Calculations on Ba<sub>3</sub>OTe<sub>2</sub> (Pnma) with r2SCAN+rVV10 yield a density of 5.20 g/cm³, an energy above competing phases of 47 meV/atom and a cohesive energy of 4.76 eV/atom.
With DFT-r2SCAN, we obtain for Ag<sub>18</sub>CuN<sub>6</sub>Se<sub>5</sub>O<sub>18</sub> (P3) a formation energy of -0.02 eV/atom.
Calculations on Ca<sub>2</sub>BiVO<sub>6</sub> (calcium bismuth vanadium oxide) (Cmc2<sub>1</sub>) (element: O) with DFT-r2SCAN yield a binding energy of the loosest O atom of 4.32 eV, a volume that the loosest O atom takes up of -11.8 Å³ and a change of the cell's net moment with one O atom removed of 0.00 μB.
Calculations on NaYOsH<sub>6</sub> (sodium yttrium osmium hydride) (F-43m) with evGW0 from r2SCAN yield a least direct gap by evGW0 of 4.57 eV.
Calculations on the Mn-Ir compound MnIr<sub>2</sub> (C2/m) with DFT-r2SCAN yield a density of 17.37 g/cm³, an energy above competing phases of 45 meV/atom, a cohesive energy of 6.11 eV/atom and a states at Fermi level of 0.74 per eV per atom.
Calculations on Rb<sub>2</sub>TiO(P<sub>2</sub>O<sub>7</sub>) (Pnma) with DFT-HSE06 yield a calculated least direct gap of 5.80 eV.
Calculations on Zn<sub>2</sub>Ge<sub>2</sub>SbP<sub>3</sub> (C2) with a search for surface states (r2SCAN) (remark: may differ on a face or cut of like energy) yield a calculated reach of empty surface states into the gap of 0.46 eV, a calculated reach of filled surface states into the gap of 0.00 eV and a calculated part of the gap that surface states fill of 0.46 eV.
With DFT-r2SCAN, we obtain for Zr<sub>3</sub>Al<sub>3</sub>C (zirconium aluminum carbide) (Fd-3m) a volume of 17.0 Å³/atom.
Calculations on Cu<sub>16</sub>AlB<sub>15</sub>Se<sub>32</sub> (I-4) with r2SCANh yield a density of 5.65 g/cm³ and an energy above competing phases of 11 meV/atom.
Calculations on NaInS2 (R-3m) with an optimally tuned hybrid (PBE-based, with a spin-orbit correction) yield a calculated excess of the least direct gap over the band gap, by the optimally tuned hybrid of 0.24 eV.
With r2SCAN+rVV10, we obtain for Ta2TeS3 (Imm2) a magnetic moment of 0.00 μB/atom.
With DFT-r2SCAN, we obtain for the K-Ag-In compound KAg<sub>2</sub>In<sub>3</sub> (Cmcm) a formation energy of -0.15 eV/atom.
Calculations on SrCuScTe<sub>3</sub> (strontium copper scandium telluride) (Cmcm) with r2SCAN+rVV10 yield a density of 5.83 g/cm³, an energy above competing phases of -7 meV/atom and a cohesive energy of 4.27 eV/atom.
Calculations on the Y-Ni-Ga compound Y<sub>2</sub>Ni<sub>2</sub>Ga (Immm) with DFT-r2SCAN yield an energy of the cheapest swap of two unlike atoms of 0.80 eV.
Calculations on Hf(CN2)2 (Pbcn) with DFT-HSE06 yield a formation energy of -0.54 eV/atom.
With HSE06+D3, we obtain for chalcopyrite CdSnAs<sub>2</sub> (I-42d) a calculated least direct gap of 0.43 eV, a calculated band gap with spin-orbit coupling of 0.34 eV, a density of 5.83 g/cm³ and an energy above competing phases of -29 meV/atom. Experiment gives it a band gap of 0.26 eV (chalcopyrite, 0 K), a band gap of 0.26 eV and a density of 5.72 g/cm³ (chalcopyrite).
With DFT-r2SCAN, we obtain for a (-211)-oriented surface of CaBiTaO<sub>5</sub> (calcium bismuth tantalum oxide) (P1) a surface energy of 0.77 J/m2.
Calculations on a (221)-oriented surface of Cu<sub>3</sub>AlS<sub>4</sub> (copper aluminum sulfide) (P-43m) with DFT-r2SCAN yield a surface energy of 0.66 J/m2.
Calculations on Sc<sub>9</sub>Al<sub>3</sub>O<sub>2</sub> (scandium aluminum oxide) (P-3m1) with r2SCAN+rVV10 yield a calculated band gap of 0.00 eV.
With r2SCAN+U+rVV10, we obtain for a (110)-oriented surface of MgSb<sub>2</sub>O<sub>6</sub> (P4<sub>2</sub>/mnm) a semilocal electron affinity of 6.24 eV and a semilocal ionisation energy of 8.41 eV.
Calculations on a (111)-oriented surface of Cu<sub>2</sub>ZnSnTe<sub>3</sub>Se (P1) with r2SCAN+rVV10 yield a surface energy of 0.55 J/m2.
With r2SCAN+rVV10, we obtain for BaIn<sub>2</sub>Te<sub>2</sub>Se<sub>2</sub> (F222) a static permittivity that screens a point charge of 11.5.
With DFT-r2SCAN, we obtain for Ag<sub>7</sub>PbCr<sub>8</sub>Hf<sub>8</sub>S<sub>32</sub> (Fmm2) a formation energy of -1.18 eV/atom.
Calculations on MoPt3Si4 (Pnma) with DFT-PBEsol yield a calculated band gap of 0.00 eV.
Calculations on Hf<sub>3</sub>Cu<sub>2</sub>Ge<sub>3</sub> (hafnium copper germanide) (Cmcm) with DFT-r2SCAN yield a bulk modulus of 150 GPa.
With DFT-r2SCAN, we obtain for HgMoO4 (C2/c) a bulk modulus of 72 GPa.
With DFT-r2SCAN, we obtain for a (01-2)-oriented surface of Ba<sub>8</sub>Sr<sub>7</sub>Bi<sub>8</sub>In<sub>8</sub>ZrO<sub>48</sub> (P1) a surface energy of 1.06 J/m2.
With r2SCAN+rVV10, we obtain for a (100)-oriented surface of Y<sub>3</sub>GaO (yttrium gallium oxide) (Pnma) a work function of 2.75 eV.
With RPA on RPBE's orbitals, for r2SCAN's lowest face, we obtain for stishovite (SiO2) (P42/mnm) a surface energy by the RPA of 1.37 J/m².
Calculations on KAu<sub>3</sub>Ge (potassium gold germanide) (P4/nmm) with DFT-r2SCAN yield a volume of 22.8 Å³/atom.
Calculations on the Ru-Pt compound Ru<sub>2</sub>Pt (I4/mmm) with DFT-r2SCAN yield a volume of 14.1 Å³/atom.
With the study of a defect (r2SCAN, against HSE06's band edges), we obtain for an Ag atom occupying a Ga lattice site (Ag<sub>Ga</sub>) in monoclinic CaGa<sub>2</sub>O<sub>4</sub> a defect's formation energy in mid-gap, under the growth that favours it of 2.71 eV.